Ba2CaPd3O6 (Fmmm): calculated and measured properties

Volume: expt.: 15.55 Å³/atom (diffraction) | calculated: r²SCAN 15.73 Å³/atom; r2SCAN+rVV10 15.47 Å³/atom